Calculated properties

Sc2SbS (space group R-3m) | SOGGA | electronic density of states near the Fermi level (within about 0.2 eV): 0.474 states/eV per atom | average Fermi velocity: 4.786 10⁵ m/s | ħω_p (directional average): 3.917 eV | ħω_p,ab: 4.436 eV | Drude ħω_p (c-axis component): 2.584 eV | mean ρ0 × λ over crystal directions: 16.18 10⁻¹⁶ Ω m²
LaZn3Si (space group I4mm) | PBEsol+D3(BJ)+SOC | electronic density of states near the Fermi level (within about 0.2 eV): 0.287 states/eV per atom
Ti6In2C (space group P4/mmm) | rev-vdW-DF2 | electronic density of states near the Fermi level (within about 0.2 eV): 1.153 states/eV per atom
ZnCaSr (space group P4/nmm) | r2SCAN+D3(BJ) | electronic density of states near the Fermi level (within about 0.2 eV): 1.059 states/eV per atom
PtNi (space group R-3m), +1% biaxial strain in the (11-20) plane | DFT-PBEsol | electronic density of states near the Fermi level (within about 0.2 eV): 1.493 states/eV per atom | average Fermi velocity: 3.314 10⁵ m/s | spin polarization ratio near the Fermi energy: -65.22 % | maximum local spin moment: 0.775 Bohr magnetons | E_strained − E_unstrained: 3.572 meV atom⁻¹ | mean biaxial stress (tension positive): 4.305 GPa [expt.: unstrained Ni0.5Pt0.5 (alloy, Fm-3m): ordered moment = 0.28 μB (for Ni, magnetic diffuse neutron scattering)]
Ti3Te (space group P63/mmc) | DFT (LDA) | electronic density of states near the Fermi level (within about 0.2 eV): 1.294 states/eV per atom | E − E(Pm-3n): 87.52 meV atom⁻¹
InV2 (space group I4/mmm), [001] axis strained by +3%, remaining dimensions unchanged | vdW-DF-cx | electronic density of states near the Fermi level (within about 0.2 eV): 0.718 states/eV per atom | average Fermi velocity: 3.499 10⁵ m/s | E_strained − E_unstrained: 9.079 meV atom⁻¹ | σ (uniaxial, tension positive): 5.881 GPa
AlScSi (space group Cmcm) | rSCAN | electronic density of states near the Fermi level (within about 0.2 eV): 0.291 states/eV per atom
RhRuLaP2 (space group I-4m2) | DFT-HSE06 | electronic density of states near the Fermi level (within about 0.2 eV): 0.258 states/eV per atom
AlLa2Y (space group P4mm) | HISS+SOC | electronic density of states near the Fermi level (within about 0.2 eV): 0.795 states/eV per atom | average Fermi velocity: 3.364 10⁵ m/s
Ag3Pt5 (space group R-3m), same cell size and shape as Pt5Pd3 | DFT (LDA) | electronic density of states near the Fermi level (within about 0.2 eV): 0.718 states/eV per atom
ZnPtRhHf (space group I-4m2) | WC | electronic density of states near the Fermi level (within about 0.2 eV): 0.282 states/eV per atom | average Fermi velocity: 7.353 10⁵ m/s
B4AlSb3As2 (space group Imm2), [001] axis strained by +2.25%, remaining dimensions unchanged | r2SCAN+rVV10 | electronic density of states near the Fermi level (within about 0.2 eV): 0.065 states/eV per atom
zinc silicon arsenide (space group R3m) | SG4 | electronic density of states near the Fermi level (within about 0.2 eV): 0.155 states/eV per atom | average Fermi velocity: 4.472 10⁵ m/s
PtWHfS6 (space group P3m1) | rVV10 | electronic density of states near the Fermi level (within about 0.2 eV): 0.207 states/eV per atom | shear modulus (VRH average): 30.07 GPa | VRH Young's modulus: 74.23 GPa | elastic modulus C11: 152.9 GPa | elastic modulus C12: 36.04 GPa | elastic modulus C13: 18.33 GPa
NiLaCa2Sr (space group P4/mmm), (100) in-plane biaxial strain of -1.5% | DFT-r2SCAN | electronic density of states near the Fermi level (within about 0.2 eV): 0.722 states/eV per atom | E_strained − E_unstrained: 3.352 meV atom⁻¹ | mean biaxial stress (tension positive): -1.008 GPa
Zn2MgMo (space group P4/mmm) | DFT-r2SCAN | electronic density of states near the Fermi level (within about 0.2 eV): 0.472 states/eV per atom | average Fermi velocity: 5.673 10⁵ m/s | ħω_p (directional average): 5.809 eV | ħω_p,ab: 6.305 eV | Drude ħω_p (c-axis component): 4.662 eV | mean ρ0 × λ over crystal directions: 10.04 10⁻¹⁶ Ω m²
AuTi4C2Sb (space group P-6m2) | DFT-HSE06 | electronic density of states near the Fermi level (within about 0.2 eV): 0.426 states/eV per atom
Ta4GaInC2 (space group P-6m2) | DFT-PBEsol | electronic density of states near the Fermi level (within about 0.2 eV): 0.396 states/eV per atom | shear modulus (VRH average): 117.9 GPa | VRH Young's modulus: 295.9 GPa | elastic modulus C11: 345.6 GPa | elastic modulus C12: 103.3 GPa | elastic modulus C13: 148.2 GPa
InCu2PdCo (space group P3m1) | DFT-r2SCAN (remark: not the ground state) | electronic density of states near the Fermi level (within about 0.2 eV): 0.508 states/eV per atom | spin polarization ratio near the Fermi energy: -30.67 % | maximum local spin moment: 1.949 Bohr magnetons
Zr2Ti3Al (space group R-3m) | BEEF-vdW | electronic density of states near the Fermi level (within about 0.2 eV): 1.742 states/eV per atom
TiSe2 (space group R-3m) | DFT-r2SCAN | electronic density of states near the Fermi level (within about 0.2 eV): 0.227 states/eV per atom | average Fermi velocity: 3.504 10⁵ m/s
CuCoRuTa (space group F-43m) | r2SCAN+rVV10 | electronic density of states near the Fermi level (within about 0.2 eV): 1.263 states/eV per atom | average Fermi velocity: 2.195 10⁵ m/s
Ti2GeSi2 (space group Immm) | DFT-PBEsol | electronic density of states near the Fermi level (within about 0.2 eV): 0.309 states/eV per atom | shear modulus (VRH average): 90.98 GPa | VRH Young's modulus: 222.7 GPa | ħω_p (directional average): 2.510 eV | mean ρ0 × λ over crystal directions: 31.28 10⁻¹⁶ Ω m² | Poisson's ratio from the Hill-averaged bulk and shear moduli: 0.224